First-principles data

InGa4P3As2 (I-4m2)
functional: PET-MAD-S 1.6 (machine-learned potential)
isotropic shear modulus μ (Hill approximation): 42.21 GPa
Young's modulus (Voigt–Reuss–Hill average): 105.4 GPa
elastic modulus C11: 133.8 GPa
elastic modulus C12: 24.39 GPa
elastic modulus C13: 50.12 GPa
elastic modulus C33: 111.6 GPa

rhombohedral Pd3Si2 (#166), (0001) plane strained biaxially by -1.2%
functional: HSE06
remark: doubtful
energy relative to the unstrained structure: 3.351 meV atom⁻¹

triclinic BeZnSn2Sb3P (#1)
functional: GW (G₀W₀@r²SCAN)
computed minimum vertical band gap: 0.823 eV

rhombohedral VRuF6 (#148)
functional: PET-OMat-S (machine-learned potential)
elastic modulus C44: 43.80 GPa
ν_VRH: 0.155
longitudinal sound speed in the polycrystalline material: 4.056 km/s
polycrystalline shear wave velocity: 2.591 km/s
Debye characteristic temperature from elastic data: 356.2 K

orthorhombic GeClBr (#62)
functional: HSE06+BSE
E_b (lowest direct exciton): 0.510 eV
refractive index at 589 nm including excitonic effects: 2.543

beta-V2O5 (P21/m)
functional: r²SCAN+D3(BJ)
remark: without LO-TO splitting
top zone-centre optical mode: 1103 cm-1
observed: highest zone-centre phonon = 1017 cm⁻¹ (powder, Raman spectroscopy)

ReO3-type tungstic oxide
functional: r2SCAN
cell volume per atom: 13.7 Å³/atom
observed: WO3 (P21/c): volume = 13.24 Å³/atom (diffraction)

trigonal Hf2Ti2CN3 (#164)
functional: HSE06
lowest zone-center optical phonon frequency (negative if imaginary): 112.3 cm-1

rhombohedral ordered Sc0.25Al0.75N (#160)
functional: r2SCAN
a-axis lattice constant: 3.166 Å
unit-cell edge length c: 31.48 Å
calculated density: 3.316 g/cm3
nearest-neighbor distance averaged over all atoms: 1.913 Å
shortest Al–neighbor distance in the first coordination shell: 1.887 Å
maximum first-shell bond length around aluminum: 1.928 Å

hexagonal pentacopper silicide (#189), ε = -3% along [11-20], all other strain components zero
functional: PET-MAD-S 1.6 (machine-learned potential)
lowest zone-center optical phonon frequency (negative if imaginary): 131.2 cm-1

BeZn4S4Te (R3m)
functional: HSE06
cell volume per atom: 20.5 Å³/atom

monoclinic ZnAsS3 (#12), (001) plane strained biaxially by +0.5%
functional: rVV10
lowest zone-center optical phonon frequency (negative if imaginary): 30.94 cm-1

rhombohedral BeCd2Zn5Te8 (#160)
functional: HSE06
computed minimum vertical band gap: 1.869 eV

tetragonal ZrZnGa2 (#123)
functional: HSE06
cell volume per atom: 16.7 Å³/atom

MgZn3S2Te2 (R3m)
functional: LDA
remark: doubtful: the gap is so narrow that the bands may be inverted
electron band mass: 0.11 m₀

monoclinic Mg3NCl2I (#6)
functional: rVV10
remark: doubtful
direction-averaged hole mass m_h (harmonic mean): 0.660 m₀